1. CdZnSSe (R3m, No. 160), +1% (0001) biaxial strain, out-of-plane dimension fixed: HSE06@PBE computed E_g (direct) 1.511 eV [measured: Cd0.5Zn0.5S0.5Se0.5 (wurtzite, P63mc): band gap = 2.45 eV (film, 300 K, optical transmission)]
2. calcium zinc oxide (Ca5ZnO6) (P-6m2, No. 187), biaxial ε_∥ = -1.5%, (0001) plane: GLLB-SC computed E_g (direct) 4.915 eV
3. magnesium cadmium lead oxide (MgCdPb2O4) (P4mm, No. 99): HSE06 computed E_g (direct) 2.611 eV
4. In3GaN4 (P3m1): PBEsol0 computed E_g (direct) 1.627 eV